Formula; Space group; Case; observed; Method; Remark; Calculated Eg [eV]
Lu4S5O(100) surface; No. 5; 4.9-Å-thick slab; -; DFT-PBEsol; -; 2.09
B2PSb(11-20) surface; No. 156; 6.9-Å-thick slab; -; HSE03; -; 1.00
YScGeSiO7; No. 1; -; -; DFT-HSE06; -; 6.27
Ge2STe; Cm; -; -; DFT (LDA); -; 0.47
InS; No. 194; -; InS (Pnnm): band gap 1.9 eV (single crystal, 300 K, optical measurements); PBE+D3(BJ); -; 0.78
zincblende ScN(110) surface; -; 5.1-Å-thick slab; bulk ScN (Fm-3m): band gap 0.9 eV; DFT-HSE06; -; 1.98
MgZnSe2; No. 8; -; -; DFT-PBE; -; 1.60
Cd4S2TeSe; No. 6; -; -; PW91; -; 0.25
SiC; No. 45; -; SiC (8-layer polytype, P63mc): band gap 2.8 eV (optical); HSE03; -; 1.33
wolframite-type NiWO4(001) surface; -; 9.8-Å-thick slab; bulk NiWO4 (monoclinic wolframite, P2/c): band gap 3.0 eV (powder, 300 K, optical absorption); HSEsol; not the ground state; 3.17
orthorhombic PbO; -; -; band gap 2.7 eV (orthorhombic, indirect); rVV10; -; 1.84
OsPtO4(010) surface; No. 65; 6.4-Å-thick slab; -; RPBE; -; 0.00
MgLu; P-6m2; (11-20) surface, 9.8 Å film; -; DFT-PBEsol; -; 0.00
Rb4PdPtC4; No. 12; -; -; DFT (LDA); -; 1.26
Nb2CN; No. 156; -; -; DFT-PBEsol; -; 0.00
WMoS3O; -; two-dimensional crystal; -; PBEsol+U; -; 1.51
Al4SbAs2P; No. 111; -; -; PBEsol+D3(BJ); -; 0.49
GaAl2P2As(010) surface; No. 44; 17.8-Å-thick slab; -; DFT-PBEsol; -; 0.93
IrSi(001) surface; No. 198; 4.7-Å-thick slab; -; DFT (LDA); doubtful: the gap is so narrow that the bands may be crossed or inverted; 0.06
KMg2AsS; No. 119; -; -; DFT-PBEsol; -; 0.96
HfTiO4(010) surface; No. 11; 5.8-Å-thick slab; HfTiO4 (orthorhombic, Pbcn): optical gap 3.42 eV (film, annealed, indirect allowed transition, XPS Hf:Ti 0.38:0.62, optical absorption); DFT-r2SCAN; -; 4.64
NbMo2; No. 69; -; -; DFT-r2SCAN; -; 0.00
rutile HfO2; P42/mnm; (001) surface, 9.6 Å film; bulk HfO2 (amorphous): band gap 5.7 eV (electron energy loss spectroscopy); DFT-PBEsol; doubtful; 3.90
Al4SiO8(001) surface; No. 12; 14.8-Å-thick slab; bulk Al4SiO8 (mullite, Pbam): band gap 7.7 eV (single crystal, 2:1-mullite); DFT-PBEsol; -; 2.59